Computed values

TlCl in Pm-3m; DFT-LDA; volume per atom: 25.0 Å^3/atom; vs observed: volume = 29.68 Å³/atom (diffraction)
Sn2Zn2Se3Te in P4/mmm; GGA-PBEsol; volume per atom: 23.5 Å^3/atom
ordered Hf0.25Ti0.75Si in P2_1/m, (001)-plane biaxial strain: +1.5%; MACE-MPA-0 (machine-learned potential); volume per atom: 15.7 Å^3/atom
full-Heusler VFe2Al, -3% strain applied along the [001] axis; PET-OMat-S (machine-learned potential); volume per atom: 11.4 Å^3/atom